Computed values

Within r2SCAN, PtMn2Zr6 (Immm, #71) is found to have a volume of 20.0 A^3/atom.
Within r2SCAN, Au5As (P4/mmm, #123) is found to have a volume of 17.9 A^3/atom.
BaTm2Se4 (Pnma) was studied in r2SCAN+rVV10, where its volume equals 27.7 A^3/atom. Experiment gives BaTm2Se4 (Pnma) a volume of 27.75 Å³/atom (110 K, diffraction).
Zn4Ti3Hf (P4/mmm, #123) was studied in r2SCAN, where its volume equals 15.8 A^3/atom.